TaTe$_2$H in No. 160 by DSH -> computed band gap 1.83 eV
Pb$_2$BaS$_3$ in No. 71 by PBEsol -> elastic Debye temperature 176.5 K
PdPtZn10 in C2/m by r2SCAN -> density 9.498 g/cm³, mean distance to the nearest neighbour 2.674 Å, lattice constant a 7.717 Å, lattice constant b 7.408 Å, lattice constant c 6.151 Å, β of the conventional cell 108.2 °
ZnCo$_2$ZrHf in No. 44 by MACE-MPA-0 (machine-learned potential) -> shear modulus (Hill average) 44.36 GPa, Young's modulus (Hill average) 120.7 GPa, Poisson's ratio (Hill average) 0.360, longitudinal speed of sound in a polycrystal 4.604 km/s, transverse speed of sound in a polycrystal 2.152 km/s, elastic Debye temperature 288.1 K
ordered Al$_{0.25}$Ga$_{0.75}$Te in No. 221 by LDA -> bulk modulus 60 GPa
V$_3$MoTi$_4$C$_4$ in No. 160 by SG4 -> density of states within about 0.4 eV of the Fermi level 0.863 states/eV per atom
Ga5P2As2Sb in R3m, at 1.5 GPa by HSE06 -> computed band gap 0.59 eV
PbCsCO$_3$F in No. 187, +0.5% isotropic strain within the (0001) plane by HSE06 -> computed band gap 4.76 eV; vs lab value: unstrained PbCsCO3F (P-6m2): band gap = 4.15 eV